First-principles data

Formula & Space group & System & Functional & Remark & Result & expt. \\
\hline
Sr2AlO3H & I4mm & neutral Al vacancy, 35-atom cell & PBEsol & - & theoretical widest gap near the Fermi level 3.643 eV; theoretical gap between filled and empty levels 0.000 eV & - \\
Ruddlesden-Popper Ba2ZrO4 & - & - & HISS & - & theoretical widest gap near the Fermi level 5.419 eV; theoretical gap between filled and empty levels 5.419 eV & - \\
GeS2 & Fdd2 & C substituting for Ge (site 2 of 2), 1 in 12 & r²SCAN & - & theoretical widest gap near the Fermi level 2.599 eV; theoretical gap between filled and empty levels 2.599 eV & undoped GeS2 (phase not stated): band gap 3.4 eV \\
Al1 Ga7 P8 & R3m, No. 160 & - & HSE06 & - & theoretical widest gap near the Fermi level 2.252 eV; theoretical gap between filled and empty levels 2.252 eV & - \\
silver aluminum telluride (AgAlTe2) & I-42d, No. 122 & - & r²SCAN0 & - & theoretical widest gap near the Fermi level 3.089 eV; theoretical gap between filled and empty levels 3.089 eV & band gap 2.27 eV (300 K, room-temperature measurement quoted from Tell et al.) \\
Fr2KAlCl6 & Fm-3m & Cs substituting for K, 1 in 4 & PBEsol & - & theoretical widest gap near the Fermi level 4.561 eV; theoretical gap between filled and empty levels 4.561 eV & - \\
S1 Te3 Zn4 & Amm2, No. 38 & neutral interstitial tellurium (Te_i), 32-site supercell & DD-RSH-CAM & - & theoretical widest gap near the Fermi level 2.150 eV; theoretical gap between filled and empty levels 2.150 eV & - \\
Cd4 S5 Te1 Zn2 & P1, No. 1 & nitrogen dopant on a sulfur site (N_S) (site 5 of 5), sublattice concentration 1/10 & HLE16 & doubtful & theoretical widest gap near the Fermi level 1.561 eV & - \\